Computed values

At the r2SCAN+rVV10 level, BaTe2F10 [C2/c] shows an elastic shear modulus of 16 GPa and an E-modulus of 42 GPa. At the r²SCAN level, WFe2B4 [Immm] shows a maximum atomic magnetic moment μ_max of 1.84 μ_B, a spontaneous magnetization of 0.00 T, an absolute spin polarisation at the Fermi level of 0.00 % and an energy of the lowest non-ferromagnetic order relative to the ferromagnetic state of -89 meV per magnetic atom. At the HSE06+D3 level, LaSc15In16S48 [P1] shows an enthalpy of formation of -1.42 eV/atom. At the a search for surface states (r2SCAN+rVV10) level, ordered Mg0.25Cd0.5Zn0.25O [Imma] (remark: may differ on a face or cut of like energy) shows a theoretical extent of unoccupied surface states into the band gap of 0.03 eV, a theoretical energy by which filled surface states extend into the bandgap of 0.04 eV and a theoretical energy range of the band gap covered by surface states of 0.07 eV. According to r²SCAN, interstitial He in Ta3AlC2 [P63/mmc] has a single-atom helium binding energy in the host of -3.77 eV, a ΔV_rel(He_i) of 5.7 Å³ and a change in total magnetization of the cell upon insertion of one He atom of 0.00 μ_B. According to HSE06, as a correction to r2SCAN+rVV10, the (0 0 1) surface of Li2CaGeO4 (lithium calcium germanate) [I-42m] has an ionization potential from the HSE06 hybrid functional of 6.11 eV and an EA (HSE06, most stable surface) of -0.06 eV. At the r²SCAN level, the (1 1 2) surface of Zr2ScSb [P42/mmc] shows a work function Φ of 3.41 eV. At the r²SCAN level, the (3 1 1) surface of L21 GaNbNi2 (no spin) shows a surface energy per unit area of 2.22 J/m^2. At the r²SCAN level, Rb2Mn2C12O12·2H2O [P21/c] shows a maximum atomic magnetic moment μ_max of 4.16 μ_B, a spontaneous magnetization of 0.00 T and an energy of the lowest non-ferromagnetic order relative to the ferromagnetic state of -4 meV per magnetic atom. At the r²SCAN level, Sc5SiSe5 [C2/m] shows a ρ_calc of 4.44 g/cm3, an energy relative to the most stable decomposition products of 1 meV per atom, a cohesive energy of 5.16 eV/atom and a density of states at the Fermi energy of 0.23 per eV per atom. According to DD-r2SCANH, Mg3BN3 [P63/mmc] has a DD-r2SCANH minimum direct gap minus fundamental gap of 0.00 eV. According to PBEsol, ZnNi12Cr3 [P4/mmm] (remark: the magnetic order is undecided) has a maximum atomic magnetic moment μ_max of 1.99 μ_B, a spontaneous magnetization of 0.32 T, an absolute spin polarisation at the Fermi level of 78 % and an energy of the lowest non-ferromagnetic order relative to the ferromagnetic state of 0.0 meV per magnetic atom. According to r2SCAN+rVV10, PdTa2S5 [Cmcm] has an enthalpy of formation of -0.97 eV/atom. According to r²SCAN, the (2 0 1) surface of Ir4CrV3 [P4/mmm] has a surface energy per unit area of 2.33 J/m^2. At the r2SCAN, against HSE06's band edges level, Ni at an interstitial site (Ni_i) in MgBaO2 [P3121] shows a donor level below the CBM of 1.75 eV and a deepest defect level measured from the nearest band edge of 1.92 eV. According to r²SCAN, AlCo2Lu2 [Immm] has a maximum atomic magnetic moment μ_max of 1.04 μ_B, a spontaneous magnetization of 0.00 T, an absolute spin polarisation at the Fermi level of 0.00 % and an energy of the lowest non-ferromagnetic order relative to the ferromagnetic state of -14 meV per magnetic atom. At the r2SCANh level, Al7Ga24YN32 [P1] shows a theoretical E_g^SOC of 3.58 eV, a ρ_calc of 5.53 g/cm3 and an energy relative to the most stable decomposition products of 28 meV per atom. According to the study of doping limits (r2SCAN, against HSE06's band edges), CdGa4Sb4S [R3m] has an n-type doping limit below the conduction band minimum of -0.12 eV and an E_F − E_V at the p-type doping limit of -0.62 eV. At the r²SCAN level, Y2FeGe4 [P21] shows a bulk modulus of 85 GPa. At the r²SCAN level, the (411) surface of Y5Mg24 [I-43m] shows a surface energy per unit area of 0.89 J/m^2. At the HSE06 level, ullmannite-type IrSbS shows a theoretical electronic band gap of 2.21 eV. According to r²SCAN, Pt2CoCr [P4/mmm] has an elastic shear modulus of 111 GPa and an E-modulus of 282 GPa. At the r²SCAN level, the (11-21) surface of Fe3Mo2Si [P63/mmc] shows a surface energy per unit area of 2.84 J/m^2. At the the study of a defect in HSE06 (on r2SCAN's structures) level, Ca on Na's site in Na4AlTiGe2O8(PO4) [Cc] shows a distance of the deepest charge transition level from the closer band edge, calculated with HSE06 of 0.99 eV and an E_C − E_D of the dopant (HSE06) of 0.99 eV. According to r²SCAN, the (1 1 0) surface of GaAs (gallium arsenide) (against: water) has a semilocal ionization energy of 5.12 eV and a semi-local DFT electron affinity (EA) of 4.17 eV. In experiments on it, the ionisation energy is 5.47 eV ((110) face) and the electron affinity is 4.07 eV (single crystal, (110) face, photoelectric threshold minus gap). According to the study of a defect (r2SCAN+rVV10, along one configuration coordinate), Ge substituting for As (Ge_As) in alpha-arsenic triselenide has a Huang-Rhys factor of the defect of 27.0 and an acceptor-related photoluminescence bandwidth (room temperature) of 0.38 eV. At the r2SCAN+rVV10 level, the (0001) surface of Bi2Mg4O9 [P-3c1] shows a semi-local DFT electron affinity (EA) of 4.23 eV and a semilocal ionization energy of 6.10 eV. According to r²SCAN, SnSc2Y [Cmcm] has a degree of elongation of the equilibrium particle shape of 1.01, a flatness of the equilibrium crystal shape of 1.4, a weighted surface energy γ̄ (Wulff shape) of 1.01 J/m^2, a formation energy of a 5 nm nanoparticle of -0.326 eV/atom and a degree of sphericity of the equilibrium crystal habit of 0.89. According to r2SCAN+D4, YSbSe3 [P21/m] has an elastic shear modulus of 15 GPa and an E-modulus of 38 GPa. At the r²SCAN level, Rb3Nb(O2)4 (rubidium tetraperoxoniobate) [I-42m] shows an area fraction of {001} facets in the Wulff shape of 6.8 %. According to r²SCAN, a neutral O monovacancy (V_O) in LSO (LSO) (O-rich) has a formation energy of 6.17 eV. According to RPBE, the (1 0 5) surface of Pd2Rh [I4/mmm] has a surface energy per unit area of 1.38 J/m^2.